According to DFT-r2SCAN, bcc elemental barium has a density of states within about 0.4 eV of the Fermi level of 1.420 states/eV per atom, a Drude plasma energy (mean over directions) of 2.896 eV and a resistivity times mean free path, ρλ (mean over directions) of 25.54 10⁻¹⁶ Ω m².
At the MS2 level, ZrTi3C4 (space group Pm-3m) shows a density of states within about 0.4 eV of the Fermi level of 0.142 states/eV per atom.
In the lab, Ag (Fm-3m) shows a shear modulus of 30 GPa (fcc), a Young's modulus of 80 GPa (fcc, 293 K), a C11 of 124 GPa (fcc, 298 K), a C12 of 93 GPa (single crystal, 300 K) and a C44 of 43.7 GPa (single crystal). At the DFT-PBEsol level, metallic silver shows a density of states within about 0.4 eV of the Fermi level of 0.278 states/eV per atom, a shear modulus (Hill average) of 36.01 GPa, a Young's modulus (Hill average) of 98.29 GPa, an elastic constant C11 of 146.6 GPa, an elastic constant C12 of 108.3 GPa and an elastic constant C44 of 54.92 GPa.
According to DFT-PBE, cubic Pd3Rh (space group Pm-3m) has a density of states within about 0.4 eV of the Fermi level of 1.766 states/eV per atom and an energy of mixing from Pd and Rh in the Fm-3m structure of 79.00 meV/atom.
At the rSCAN level, NbW (space group Pm-3m) shows a density of states within about 0.4 eV of the Fermi level of 0.605 states/eV per atom.
According to DFT-PBEsol, Hf2MgB6 (space group R-3m) has a density of states within about 0.4 eV of the Fermi level of 0.227 states/eV per atom, a shear modulus (Hill average) of 212.2 GPa, a Young's modulus (Hill average) of 484.7 GPa, a highest zone-centre vibration of the computed cell of 822.5 cm⁻¹, an energy of mixing from MgB2 and HfB2 in the P6/mmm structure of 61.45 meV/atom and a Poisson's ratio (Hill average) of 0.142.
According to DFT-r2SCAN, platinum (remark: doubtful: the average over energy may be far from the value at the Fermi level itself, and can even change the other way) has a density of states within about 0.4 eV of the Fermi level of 1.464 states/eV per atom.
According to DFT (LDA), cubic Y4P3S (space group Pm-3m) has a density of states within about 0.4 eV of the Fermi level of 0.200 states/eV per atom, a shear modulus (Hill average) of 68.24 GPa, a Young's modulus (Hill average) of 167.4 GPa, a highest zone-centre vibration of the computed cell of 305.2 cm⁻¹, an energy of mixing from YS and YP in the Fm-3m structure of -57.12 meV/atom and a Poisson's ratio (Hill average) of 0.226.
At the DFT (LDA) level, cubic dimagnesium plumbide (space group Fm-3m) shows a density of states within about 0.4 eV of the Fermi level of 0.113 states/eV per atom.
At the WC level, tetragonal TaMo (space group P4/nmm) (4 + 4 superlattice) shows a density of states within about 0.4 eV of the Fermi level of 0.696 states/eV per atom.
At the DFT-PBE level, cubic osmium ditelluride (space group Pa-3) (remark: doubtful) shows a density of states within about 0.4 eV of the Fermi level of 0.106 states/eV per atom.
At the PBE+D4 level, orthorhombic Li2AlZn (space group Pmma) (2 + 2 superlattice) shows a density of states within about 0.4 eV of the Fermi level of 0.229 states/eV per atom.
At the DFT-PBE level, tetragonal ordered SnSb0.5As0.5 (space group P4/mmm) (remark: doubtful) shows a density of states within about 0.4 eV of the Fermi level of 0.445 states/eV per atom.
At the PBE+SOC level, B1 titanium(IV) carbide shows a density of states within about 0.4 eV of the Fermi level of 0.159 states/eV per atom.
According to DFT-PBE, VIr3 (space group Pm-3m) has a density of states within about 0.4 eV of the Fermi level of 0.690 states/eV per atom.
According to DFT-PBEsol, B2 AlNi (space group Pm-3m) (remark: doubtful: the average over energy may be far from the value at the Fermi level itself, and can even change the other way) has a density of states within about 0.4 eV of the Fermi level of 0.423 states/eV per atom.
According to LDA (VWN), trigonal Y3AgIr2 (space group P-3m1) has a density of states within about 0.4 eV of the Fermi level of 0.464 states/eV per atom.
At the WC level, body-centered cubic metallic lithium shows a density of states within about 0.4 eV of the Fermi level of 0.492 states/eV per atom.
According to DFT-PBEsol, cubic Ru3Rh (space group Pm-3m) has a density of states within about 0.4 eV of the Fermi level of 1.016 states/eV per atom, a shear modulus (Hill average) of 220.5 GPa, a Young's modulus (Hill average) of 542.0 GPa, a highest zone-centre vibration of the computed cell of 182.7 cm⁻¹, a Poisson's ratio (Hill average) of 0.229 and a longitudinal speed of sound in a polycrystal of 7.056 km/s.
At the rSCAN level, wolfram shows a density of states within about 0.4 eV of the Fermi level of 0.432 states/eV per atom.
According to DFT (LDA), cubic IrPt3 (space group Pm-3m) has a density of states within about 0.4 eV of the Fermi level of 1.409 states/eV per atom.
According to DFT (LDA), tetragonal PdRh (space group P4/mmm) has a density of states within about 0.4 eV of the Fermi level of 1.651 states/eV per atom.
According to DFT-PBEsol, tetragonal PtAu (space group P4/mmm) (remark: doubtful) has a density of states within about 0.4 eV of the Fermi level of 0.798 states/eV per atom.
According to DFT-PBEsol, pyrite-type osmium(IV) sulfide (space group Pa-3) (remark: doubtful) has a density of states within about 0.4 eV of the Fermi level of 0.060 states/eV per atom.
Experimentally, Nb (Im-3m) has a plasma energy of 7.91 eV (from infrared Drude fit, optical) and a product of resistivity and mean free path of 3.72 10⁻¹⁶ Ω m² (the material constant of Mayadas et al.). At the DFT-PBE level, columbium shows a density of states within about 0.4 eV of the Fermi level of 1.351 states/eV per atom, a Drude plasma energy (mean over directions) of 9.405 eV and a resistivity times mean free path, ρλ (mean over directions) of 3.844 10⁻¹⁶ Ω m².
According to DFT-PBE, B2 rhodium aluminide has a density of states within about 0.4 eV of the Fermi level of 0.299 states/eV per atom, a Drude plasma energy (mean over directions) of 4.848 eV and a resistivity times mean free path, ρλ (mean over directions) of 17.14 10⁻¹⁶ Ω m².
At the revPBE level, tetragonal RuRhAl2 (space group P4/mmm) (2 + 2 superlattice) shows a density of states within about 0.4 eV of the Fermi level of 0.434 states/eV per atom.
According to DFT (LDA), tetragonal ordered Hf0.5Ti0.5N (space group P4/mmm) has a density of states within about 0.4 eV of the Fermi level of 0.385 states/eV per atom and an energy of mixing from TiN and HfN in the Fm-3m structure of 39.42 meV/atom.
At the optB88-vdW level, L12 scandium trialuminide shows a density of states within about 0.4 eV of the Fermi level of 0.343 states/eV per atom.
At the DFT (LDA) level, tetragonal CoNiSi4 (space group P4/mmm) shows a density of states within about 0.4 eV of the Fermi level of 0.215 states/eV per atom.
At the RPBE level, cubic NbMo3 (space group Fm-3m) shows a density of states within about 0.4 eV of the Fermi level of 0.522 states/eV per atom.
According to DFT-PBE, bct indium metal has a density of states within about 0.4 eV of the Fermi level of 0.435 states/eV per atom.